crystal	space group	case	functional	bulk elastic modulus [GPa]	experiment
RuAl2	No. 225	in the PtAl2 lattice	MACE-MPA-0 (machine-learned potential)	108	-
Zr2PtNi3Si4	No. 115	-	DFT-PBEsol	192	-
NaLi2LuP2	No. 164	-	MACE-MPA-0 (machine-learned potential)	55	-
Ba2PtNiSb2	No. 187	-	MACE-MPA-0 (machine-learned potential)	50	-
Mn5SeTe4	No. 119	in the Cd5SeTe4 lattice	DFT-r2SCAN	30	-
NaTaF6	No. 132	-	PET-MAD-S 1.6 (machine-learned potential)	32	NaTaF6 (Fm-3m): bulk modulus = 14.47 GPa (high-pressure powder diffraction)
Co4Ni3Ag	No. 10	-	MACE-MPA-0 (machine-learned potential)	190	-
Li3PO4	No. 121	-	SevenNet-0 (machine-learned potential)	68	-
Nb3TiC2Ge2	No. 156	-	DFT-PBEsol	195	-
YScSe	No. 129	-	DFT-r2SCAN	77	-
CoIrAgAl3	No. 139	-	DFT-PBEsol	154	-
Ag2AlGaS4	No. 121	-	DFT-PBEsol	74	-